First-principles data

With optB88-vdW, we obtain for OsSi (space group Pm-3m) an average volume per atom of 13.0 Å3/atom. Experimentally, OsSi (P213) has a volume of 13.22 Å³/atom (diffraction). With PET-OMat-S (machine-learned potential), we obtain for rock-salt SrTe an average volume per atom of 38.0 Å3/atom. With GGA-PBE, we obtain for B2 RuAl (space group Pm-3m, #221) an average volume per atom of 13.5 Å3/atom. As measured, RuAl (Pm-3m) has a volume of 13.39 Å³/atom (diffraction). With r²SCAN+SOC, we obtain for antifluorite Li2Se (space group Fm-3m) (at 6 GPa) an average volume per atom of 15.7 Å3/atom. When Li2Se (Fm-3m) at ambient pressure is measured, the volume is 18.05 Å³/atom (diffraction). Calculations on Pb4Te3Se (space group Pm-3m, #221) with PET-OMAD-S (machine-learned potential) yield an average volume per atom of 32.3 Å3/atom. With GGA-PBEsol, we obtain for Cu3Al2GaO6 (copper aluminum gallium oxide) (space group C2/m, #12) an average volume per atom of 10.3 Å3/atom. With MACE-MPA-0+D3(BJ) (machine-learned potential), we obtain for B3 ZnO (uniaxially strained by -3% along [111]) an average volume per atom of 12.0 Å3/atom. As measured, unstrained ZnO (P63mc) has a volume of 11.90 Å³/atom (298 K, diffraction). Calculations on InAlP2 (indium aluminum phosphide) (space group P3m1, #156) with GGA-PBEsol yield an average volume per atom of 22.8 Å3/atom. With r²SCAN, we obtain for cubic ZrC an average volume per atom of 13.1 Å3/atom. Measurements on it find a volume of 12.98 Å³/atom (298 K, diffraction). With r²SCAN, we obtain for V2AlC MAX phase (space group P63/mmc) an average volume per atom of 11.8 Å3/atom. Calculations on TaRhAl2 (space group P4/mmm) with DFT-LDA yield an average volume per atom of 14.7 Å3/atom. Calculations on WPdSi (tungsten palladium silicide) (space group F-43m, #216) with PET-OMat-S (machine-learned potential) yield an average volume per atom of 17.2 Å3/atom. Calculations on LaB2C2 (space group P4/mbm, #127) with DFT-LDA yield an average volume per atom of 11.1 Å3/atom. As measured, it has a volume of 11.55 Å³/atom (diffraction). Calculations on ScInN2 (scandium indium nitride) (space group P3m1, #156) ((0001) in-plane biaxial strain of +2.4%) with GGA-PBE yield an average volume per atom of 15.5 Å3/atom. With PET-OMat-S (machine-learned potential), we obtain for Ti2CSn MAX phase (space group P63/mmc, #194) (uniaxially strained by -2% along [0001]) an average volume per atom of 14.9 Å3/atom. Calculations on hexagonal Na3Sb with GGA-PBEsol yield an average volume per atom of 28.7 Å3/atom. Measurements on Na3Sb (P63/mmc) find a volume of 29.48 Å³/atom (diffraction).